## fcc Cu(111) surface, film 8.2 angstroms in thickness
PBEsol results
work function: 4.93 eV
experiment: work function = 4.86 eV (single crystal, (111) face, photoelectric)

## Nb2TiHf2C2N3 [Imm2]
r2SCAN results
mean distance from Hf to its 6 nearest neighbours: 2.238 Å

## Li4CdP2 [R-3m], (11-20) surface, 10.9 Å film
PBE results
surface energy: 0.50 J/m²

## B2 AlIr(110) surface [Pm-3m], film 19.0 angstroms in thickness
PBE results
work function: 4.88 eV

## CdPbTe2 [R-3m], Br-for-Te substitution, 1 in every 14 substituted
PET-OMat-S (machine-learned potential) results
substitution energy: -0.97 eV

## InAgCs2Cl6 double perovskite [Fm-3m]
RPBE results
volume: 32.1 Å³ per atom
experiment: volume = 28.68 Å³/atom (213 K, diffraction)

## BiSbTeSe2, two-dimensional crystal
PBE results
remark: doubtful
electron affinity: 4.77 eV

## AlGaO3 [R3c]
PBE results
remark: doubtful: it includes the strain energy of another functional's geometry
formation energy: -2.36 eV per atom